Computed values

Q: What does TPSS give for rutile titania [P4<sub>2</sub>/mnm] (+1% (001) biaxial strain) (remark: without LO-TO splitting)?
A: The top optical phonon is 775 cm-1.
When unstrained TiO2 (rutile, P42/mnm) is measured, the highest zone-centre phonon is 826 cm⁻¹ (B2g, highest Raman-active mode).

Task: estimate the MACE-MPA-0 (machine-learned potential) result for Cd<sub>4</sub>Pb<sub>2</sub>S<sub>3</sub>Se<sub>3</sub> [P3m1].
Answer: volume 31.2 Å³/atom

Task: estimate the r2SCAN+D3(BJ) result for high quartz (silicon dioxide) (uniaxial strain ε = +0.75% along [1-100]).
Answer: computed smallest direct gap 6.514 eV
Experiment gives unstrained SiO2 (P42/mnm) an optical gap of 8.75 eV (single crystal, 290 K, optical absorption threshold).

Task: estimate the DFT (LDA) result for an isolated sheet of Ge<sub>2</sub>SSe.
Answer: electron affinity 3.52 eV

Q: What does DFT-PBE give for NbRu<sub>4</sub>Sc<sub>2</sub>Si<sub>4</sub>Ta [Pm]?
A: The volume is 15.4 Å³/atom.

Q: What does AM05 give for AlGa<sub>3</sub>In<sub>2</sub>P<sub>6</sub> [P3m1] (remark: doubtful: it includes the strain energy of another functional's geometry)?
A: The energy of formation is -0.32 eV/atom.

Task: estimate the LAK result for HfHg<sub>2</sub>Si<sub>2</sub>Zr [P-3m1].
Answer: density of states within about 0.2 eV of the Fermi level 0.645 states/eV per atom

Q: What does AM05 give for Ag6ZnSn [Pmm2]?
A: The computed band gap is 0.00 eV.

Q: What does DFT-HSE06 give for palmierite-type strontium orthovanadate?
A: The computed smallest direct gap is 5.431 eV.
Experimentally, Sr3V2O8 (R-3m) has an optical gap of 3.75 eV (powder, diffuse reflectance edge).

Task: estimate the SevenNet-l3i5 (machine-learned potential) result for GeIr<sub>2</sub>Ni<sub>6</sub>Si<sub>3</sub> [Pm].
Answer: bulk modulus 180 GPa

Q: What does DFT-PBE give for CdMgO<sub>4</sub>Zn<sub>2</sub> [C2] (atomic ordering with C2 symmetry) (remark: doubtful: it relaxed to a cell whose proportions differ from the given one's by over 8%)?
A: The volume is 14.0 Å³/atom.

Task: estimate the r2SCAN+D3(BJ) result for WHfS3Se [P3m1] (remark: doubtful).
Answer: density of states within about 0.2 eV of the Fermi level 0.165 states/eV per atom